Computed values

lutetium iron silicide (Lu2Fe3Si) in P63/mmc, #194; DFT-r2SCAN; maximum on-site magnetic moment: 2.43 μB; μ0M: 0.00 T; magnitude of the spin polarisation P at the Fermi energy: 0.0 %; lowest energy among non-FM spin configurations, referenced to FM: -87 meV per magnetic atom
Mn3Ru3BAs2 in P-6, #174; DFT-r2SCAN (remark: the magnetic order is undecided); net spin moment: 1.42 μ_B/atom
Rb2Ag2SiTe4 in Ibam; r²SCAN+rVV10; net spin moment: 0.00 μ_B/atom
Pb2CdO2Br2 in C2/m, #12; r²SCAN+rVV10; net spin moment: 0.00 μ_B/atom
lithium manganese zinc phosphide (LiMn2Zn2P3) in Cm, #8; r²SCAN+rVV10; maximum on-site magnetic moment: 3.82 μB; μ0M: 0.00 T; lowest energy among non-FM spin configurations, referenced to FM: -372 meV per magnetic atom
RuTeSe in Pmn21, #31; r²SCAN+rVV10; net spin moment: 0.00 μ_B/atom
lithium manganese sulfide (LiMnS2) in C2/m, #12; DFT-r2SCAN; formation energy per atom: -1.15 eV per atom
CuZrF6 in I4/mmm; DFT-PBE; formation energy per atom: -2.88 eV per atom
rubidium sodium silver bromide (Rb2NaAgBr6) in I4/m, #87; r²SCAN+rVV10; ρ_calc: 4.06 g/cm3; energy relative to competing phases: 81 meV/atom; cohesive energy of the solid: 2.69 eV per atom
yttrium cobalt hydride (YCo2H4) in I41/a, #88; DFT-r2SCAN; formation energy per atom: -0.23 eV per atom
calcium copper oxide (Ca2CuO3) in Immm, #71; DFT-HSE06; net spin moment: 0.00 μ_B/atom
Nb3B8 in Fmmm; DFT-PBE; ρ_calc: 5.67 g/cm3; energy relative to competing phases: 33 meV/atom; cohesive energy of the solid: 7.02 eV per atom; N(EF): 0.22 per eV per atom
uranium beryllium silicide (U4BeSi3) in I4/mcm, #140; DFT-r2SCAN; formation energy per atom: -0.26 eV per atom
zirconium nitride (Zr3N4) in P4/mmm, #123; DFT-r2SCAN; formation energy per atom: -1.56 eV per atom
rubidium lithium beryllium oxide (Rb2Li8Be2O7) in Cm, #8; a learned potential, on a structure that the potential relaxed and DFT didn't; V_MLIP (MLIP-relaxed geometry, not DFT-relaxed): 10.43 Å^3/atom; MLIP formation energy (MLIP-relaxed structure, no DFT relaxation): -2.138 eV per atom; ML-potential decomposition energy (negative if stable, structure relaxed by the potential and not by DFT): 63 meV/atom
platinum gallium iodide (Pt2GaI7) in I41, #80, compare: mixture; DFT (LDA); DFT-LDA atomic volume: 35.43 Å^3/atom; energy of formation ΔEf (DFT-LDA): -0.162 eV per atom
AgPbCu2Pd3O8 in C2/m; DFT-r2SCAN; average volume per atom: 14.5 Å^3/atom
ZrNiB2 in Pnma; DFT-PBE; net spin moment: 0.00 μ_B/atom
rubidium cadmium gold sulfide (RbCdAuS2) in Pcca, #54; r²SCAN+rVV10; mass fraction released as S in the first step: 2.3 %
MgAlBO4 in Pnma; DFT-r2SCAN; average volume per atom: 8.7 Å^3/atom; vs measured: volume = 8.66 Å³/atom (diffraction)
Cs-Ti-Bi compound Cs2TiBi2 in Ibam, #72; DFT-PBE; calculated bandgap: 0.18 eV
CsSbO2 in C2/c; r²SCAN+rVV10; average volume per atom: 23.1 Å^3/atom
zinc-blende BP in F-43m; r²SCAN+rVV10; ρ_calc: 2.98 g/cm3; energy relative to competing phases: -305 meV/atom; cohesive energy of the solid: 5.42 eV per atom; vs measured: density = 2.89 g/cm³ (sphalerite, 300 K, pycnometry), cohesive energy = 984 kJ/mol (heats of formation)
silver gallium telluride (AgGaTe2) in P41212, #92; DFT-r2SCAN; average volume per atom: 32.4 Å^3/atom; vs measured: AgGaTe2 (I-42d): volume = 29.51 Å³/atom (diffraction)
hafnium platinum phosphide (HfPt5P) in P4/mmm, #123; DFT-r2SCAN; ρ_calc: 17.79 g/cm3; energy relative to competing phases: 2 meV/atom; cohesive energy of the solid: 6.31 eV per atom; N(EF): 0.35 per eV per atom
RbNiFeF6 in Imma; DFT-r2SCAN; ρ_calc: 3.85 g/cm3; energy relative to competing phases: 0 meV/atom; cohesive energy of the solid: 4.33 eV per atom
LiTiTe2 in P-3m1; r²SCAN+D4; formation energy per atom: -0.99 eV per atom
uranium tungsten cobalt boride (U3W2Co9B4) in P6/mmm, #191; DFT-r2SCAN; average volume per atom: 12.1 Å^3/atom
AcBiTe in Pnma; DFT-r2SCAN; ρ_calc: 8.69 g/cm3; cohesive energy of the solid: 4.13 eV per atom; N(EF): 0.009 per eV per atom
C2F in P-3m1, #164; r²SCAN+rVV10; average volume per atom: 7.2 Å^3/atom
α-TeO2; DFT-HSE06; calculated bandgap: 4.15 eV; vs measured: band gap = 3.69 eV (powder, 295 K, diffuse reflectance)
Eu6Sn2NCl in Fm-3m, #225; DFT-r2SCAN; bulk modulus K: 43 GPa